Computed values

We ran r2SCAN meta-GGA on Nd$_2$Ti$_2$O$_7$ (space group No. 227) and found that its formation energy from the elements is -3.6 eV atom⁻¹.

We ran r2SCAN+rVV10 on ScSbTe$_3$ (space group No. 11) and found that its formation energy from the elements is -0.8 eV atom⁻¹.

When Mn$_5$Cd$_2$Si (space group No. 139) is calculated with r2SCAN meta-GGA, the formation energy from the elements is 0.0 eV atom⁻¹.

We ran r2SCAN+U on Fe4As5O13 (space group P-1) and found that its formation energy from the elements is -1.5 eV atom⁻¹.

When CsYSe$_2$ (space group No. 166) is calculated with r2SCAN meta-GGA, the formation energy from the elements is -2.0 eV atom⁻¹.

When HfOsSi (space group No. 189) is calculated with r2SCAN meta-GGA, the formation energy from the elements is -0.9 eV atom⁻¹.

We ran r2SCAN meta-GGA on LiErW$_2$O$_8$ (space group No. 13) and found that its formation energy from the elements is -2.8 eV atom⁻¹.

We ran r2SCAN+rVV10 on Ho5InTe4 (space group I4/m) and found that its formation energy from the elements is -1.4 eV atom⁻¹.

We ran r2SCAN meta-GGA on Chevrel-phase DyMo$_6$Se$_8$ and found that its formation energy from the elements is -0.8 eV atom⁻¹.

We ran r2SCANh on BeSn7Nb8O28 (space group C2) (no spin) and found that its formation energy from the elements is -2.3 eV atom⁻¹.

We ran r2SCAN meta-GGA on Rb$_{24}$La$_7$NbSb$_{16}$O$_{48}$ (space group No. 8) and found that its formation energy from the elements is -2.1 eV atom⁻¹.

When Gd$_2$MgPtO$_6$ (space group No. 14) is calculated with r2SCAN meta-GGA, the formation energy from the elements is -2.7 eV atom⁻¹.

When trirutile CoTa$_2$O$_6$ is calculated with r2SCAN+U, the formation energy from the elements is -2.8 eV atom⁻¹.

We ran r2SCAN meta-GGA on La$_5$Zr$_3$N$_8$ (space group No. 166) and found that its formation energy from the elements is -1.6 eV atom⁻¹.

When Zr$_4$PtGa (space group No. 124) is calculated with r2SCAN meta-GGA, the formation energy from the elements is -0.7 eV atom⁻¹.

When LiPt$_7$ (space group No. 225) is calculated with r2SCAN meta-GGA, the formation energy from the elements is -0.3 eV atom⁻¹.

We ran r2SCAN+rVV10 on YCu$_2$ScTe$_4$ (space group No. 10) and found that its formation energy from the elements is -1.0 eV atom⁻¹.

We ran r2SCAN meta-GGA on PtGe (space group P63/mmc) and found that its formation energy from the elements is -0.4 eV atom⁻¹. Experimentally, PtGe (Pnma) has a formation enthalpy of -91 kJ/mol (by direct synthesis calorimetry).

We ran r2SCAN+D4 on Bi$_7$RhGe$_8$Te$_{20}$ (space group No. 156) and found that its formation energy from the elements is -0.1 eV atom⁻¹.

We ran r2SCAN+rVV10 on La$_3$Mg$_3$Ru$_2$ (space group No. 123) and found that its formation energy from the elements is -0.1 eV atom⁻¹.

When Mg$_3$BN$_3$ (space group No. 194) is calculated with r2SCAN meta-GGA, the formation energy from the elements is -1.0 eV atom⁻¹.

We ran r2SCAN meta-GGA on Ta$_2$NbC$_3$ (space group No. 164) and found that its formation energy from the elements is -0.7 eV atom⁻¹.

We ran r2SCAN meta-GGA on YCoAl$_2$ (space group No. 63) and found that its formation energy from the elements is -0.5 eV atom⁻¹.

We ran r2SCAN meta-GGA on cubic Nd$_2$O$_3$ and found that its formation energy from the elements is -3.6 eV atom⁻¹. Measurements on Nd2O3 (A-type, P-3m1) find a formation enthalpy of -1809 kJ/mol.